| Crystal | Space group | Case | Functional | Remark | Result | experiment |
|---|---|---|---|---|---|---|
| GeAs2STe3 | - | ultrathin sheet | RPBE | doubtful | IP 4.68 eV | - |
| MgSi3 | P-6m2 | - | RPBE | - | electronic DOS in a window of about ±0.2 eV centered on the Fermi energy 0.405 states/eV per atom; second-order elastic constant C11 47.75 GPa; second-order elastic constant C12 48.25 GPa; second-order elastic constant C13 69.84 GPa; second-order elastic constant C33 104.4 GPa; second-order elastic constant C44 20.47 GPa | - |
| cubic Al6Cd4O12S | I-43m, no. 217 | - | r²SCAN | - | conduction-band effective mass 0.39 m_e | - |
| monoclinic MnMgO2 | C2/m, no. 12 | - | PBE | - | ⟨d⟩ from the Mg site to its 6 NNs 2.131 Å | - |
| tetragonal Cu2Sc | I4/mmm, no. 139 | under 2.5 GPa pressure | PBE | - | electronic DOS in a window of about ±0.2 eV centered on the Fermi energy 0.390 states/eV per atom; avg. Fermi velocity v_F 4.997 10⁵ m/s | - |
| delta-tantalum(III) nitride | Fm-3m, no. 225 | - | PBEsol | - | cell volume per atom 10.5 Å^3/atom | TaN (P6/mmm): volume 11.28 Å³/atom (diffraction) |
| cubic barium zirconium oxide | Pm-3m, no. 221 | - | r²SCAN | - | calculated min. direct gap 3.956 eV | smallest direct gap 5.3 eV (cubic perovskite, Γ-Γ) |
| rock-salt niobium(IV) carbide | - | - | SCAN | without LO-TO splitting | highest phonon wavenumber at q = 0 (without LO–TO splitting) 521 1/cm | zone-centre TO phonon 17 THz, or 567 cm⁻¹ (zone-centre optical mode, TO and LO not distinguished) |
| trigonal Al2Ga4N5P | P3m1, no. 156 | - | PBE | - | lattice parameter along the a axis 3.282 Å; c-axis lattice parameter 16.26 Å; theoretical density 4.749 g/cm3; mean NN distance 1.977 Å; shortest bond length from P to its first coordination sphere 2.222 Å; maximum first-shell P–neighbour separation r_max 2.387 Å | - |
| PdAuAg2 | Pmm2 | -1% biaxial strain in the (001) plane | PBEsol | doubtful: the k-mesh, or the interpolation on it, may be too coarse | electronic DOS in a window of about ±0.2 eV centered on the Fermi energy 0.307 states/eV per atom; avg. Fermi velocity v_F 9.195 10⁵ m/s | - |
| cubic zirconium monosilicide | F-43m, no. 216 | - | PBE+D2 | - | cell volume per atom 27.0 Å^3/atom | ZrSi (Cmcm): volume 17.49 Å³/atom (diffraction) |
| cubic tungstic oxide | Pm-3m, no. 221 | uniaxially strained by -4.5% along [001], zero transverse strain | vdW-DF-cx | without LO-TO splitting | highest phonon wavenumber at q = 0 (without LO–TO splitting) 812 1/cm | - |
| monoclinic GaIn5N6 | Cm, no. 8 | - | PBE | - | lattice parameter along the a axis 6.077 Å; cell length b 10.54 Å; c-axis lattice parameter 6.076 Å; theoretical density 6.587 g/cm3; mean NN distance 2.092 Å; β (conventional cell) 109.4 deg | - |
| monoclinic SiSn | Cm, no. 8 | (010) plane strained biaxially by +2%, remaining dimensions unchanged | PET-OMAD-S (machine-learned potential) | - | strain-induced change in total energy 8.413 meV/atom; mean in-plane stress (negative in compression) 2.435 GPa | - |
| cubic GaMnNi2 | Fm-3m, no. 225 | +4.5% biaxial strain parallel to (111) | PBEsol | - | magnetic moment 1.03 μB/atom | unstrained GaMnNi2 (Fm-3m): saturation moment per atom 1.05 μB |
| monoclinic Ni4EuBaP4 | C2/m, no. 12 | +2.4% biaxial strain parallel to (100) | PBEsol | - | lattice parameter along the a axis 11.27 Å; cell length b 3.955 Å; c-axis lattice parameter 7.932 Å; theoretical density 6.498 g/cm3; mean NN distance 2.413 Å; shortest bond length from P to its first coordination sphere 2.202 Å | - |
| demicheleite-(Cl) (bismuth thiochloride) | - | +1.5% biaxial strain parallel to (001) | PBE+D3(BJ) | - | static dielectric constant ε_0 38.6 | - |
| InGaSb2 | P3m1 | - | PBEsol | - | theoretical density 5.649 g/cm3; mean NN distance 2.695 Å; lattice parameter along the a axis 4.447 Å; c-axis lattice parameter 7.346 Å; ⟨d⟩ from the Sb site to its 4 NNs 2.736 Å | - |
| orthorhombic Ti2TaHfSi4 | Pmm2, no. 25 | under 6 GPa pressure | vdW-DF-cx | - | cell volume per atom 14.9 Å^3/atom | - |
| tetragonal SnTiPb2O6 | P4mm, no. 99 | - | PBEsol | - | conduction-band effective mass 0.77 m_e | - |
| orthorhombic AsTaO4 | Cmmm, no. 65 | P-1 before relaxation | GW (G0W0@PBE) | - | calculated min. direct gap 2.123 eV | - |
| hexagonal Ta3C2 | P6_3/mmc, no. 194 | - | AM05 | doubtful: it includes the strain energy of another functional's geometry | ΔH_f -0.38 eV atom⁻¹ | - |
| rhombohedral SbBN2 | R3m, no. 160 | - | SCAN | - | electronic DOS in a window of about ±0.2 eV centered on the Fermi energy 0.221 states/eV per atom; avg. Fermi velocity v_F 5.179 10⁵ m/s | - |
| hcp Pd | P63/mmc | - | PBE | without LO-TO splitting | highest phonon wavenumber at q = 0 (without LO–TO splitting) 206 1/cm | - |